1. 1T-hafnium(IV) selenide (P-3m1): B3LYP calculated band gap 1.48 eV; vs observed: band gap 1.13 eV (1T octahedral layered)
2. Bi₂Sb₂Se₃STe₂ (Cm): HSE06 hybrid DFT calculated band gap 0.84 eV
3. α-cristobalite-like carbon dioxide, under 4 GPa pressure: optB86b-vdW calculated band gap 6.53 eV
4. SrPbHf2O6 (P4/mmm), on the lattice of SrPbTi2O6: DFT (PBEsol) calculated band gap 3.66 eV
5. Sn3TiS4Se4 (P3m1): r2SCAN0 calculated band gap 1.87 eV
6. Ruddlesden-Popper Sr₂ZrO₄ (I4/mmm), under 8 GPa pressure: HSE06@PBE calculated band gap 5.19 eV
7. KAgBr2 (P-3m1): GW (G₀W₀@PBE) calculated band gap 3.94 eV
8. alpha-Al2O3 (R-3c): LAK calculated band gap 7.10 eV; vs observed: band gap 8.8 eV (α (sapphire))
9. CoMoS₂Se₂, 2D sheet, +3% in-plane uniaxial strain perpendicular to the shortest lattice vector: DFT (PBEsol) calculated band gap 0.00 eV
10. InAlO₃ (P6₃/mmc), (10-10)-plane biaxial strain: +2%, cell clamped out of plane: HSE06@PBE calculated band gap 3.45 eV
11. HfTiO4 (C2/m): HSE06 hybrid DFT calculated band gap 4.32 eV; vs observed: HfTiO4 (orthorhombic, Pbcn): optical gap 3.42 eV (film, annealed, indirect allowed transition, XPS Hf:Ti 0.38:0.62, optical absorption)
12. Al₆P₅As (P3m1): HSE06 hybrid DFT calculated band gap 2.35 eV
13. ZrO2 (P42/nmc), -3% biaxial strain in the (100) plane: HSE06@PBE calculated band gap 5.88 eV; vs observed: unstrained ZrO2 (tetragonal, P42/nmc): band gap 5.8 eV
14. NaBiO₃ (sodium bismuthate(V)) (R3c), initial space group R3c: DFT (PBEsol) calculated band gap 0.56 eV; vs observed: NaBiO3 (R-3): optical gap 2.6 eV (at an unstated temperature)
15. CsPt₂S₃ (R-3m): LAK calculated band gap 1.52 eV
16. Li₄WO₄ (I4/m): BLYP calculated band gap 0.00 eV
17. Pb2BiTaO6 (Amm2), -2.25% biaxial strain in the (001) plane: HSE06@PBE calculated band gap 2.14 eV
18. NbTiSi4 (C2/m), -0.75% biaxial strain in the (001) plane: DFT-LDA calculated band gap 0.00 eV
19. PbMn₃V₄O₁₂ (Im-3), at the lattice parameters of CaMn₃V₄O₁₂: DFT (PBE) calculated band gap 0.00 eV
20. InGa2AlSb4 (Cm): revPBE calculated band gap 0.00 eV
21. GaIn2AsSb2 (P3m1): HSE06 hybrid DFT calculated band gap 0.00 eV
22. HfSi₇C₈ (P3m1): GFN1-xTB (tight binding) calculated band gap 1.10 eV
23. GaAl3S6 (R3), +1.6% biaxial strain in the (0001) plane: GW (G₀W₀@PBE) calculated band gap 2.81 eV
24. TaNb₂VO₁₀ (Pm), -2% [010] uniaxial strain: HSEsol calculated band gap 2.98 eV
25. TaRe (Cmmm), -0.5% [010] uniaxial strain: r2SCAN meta-GGA calculated band gap 0.00 eV
26. ordered Ga₀.₆Al₀.₄P (R3m): r2SCAN+rVV10 calculated band gap 1.87 eV
27. calcite-type scandium orthoborate, sheared by +1.2% between the [0001] and [1-100] axes: HSEsol calculated band gap 6.29 eV
28. PbZnTe2 (P-4m2), on the lattice of HgZnTe2: PBE+D3(BJ) (remark: doubtful: the gap is so narrow that the bands may be crossed or inverted) calculated band gap 0.04 eV
29. Ag5CuSn2 (Pmm2), +2.4% uniaxial strain along [100]: DFT (PBE) calculated band gap 0.00 eV
30. CsLiClI (R3m): DFT-LDA calculated band gap 3.24 eV
31. HfZr₂N₃ (C2/m), uniaxial [001] strain of -3%, laterally clamped: r2SCAN meta-GGA calculated band gap 0.00 eV
32. ordered Hf₀.₅Ti₀.₅S₃, 2D sheet, both in-plane lattice constants changed by -1%: DFT (PBEsol) calculated band gap 0.35 eV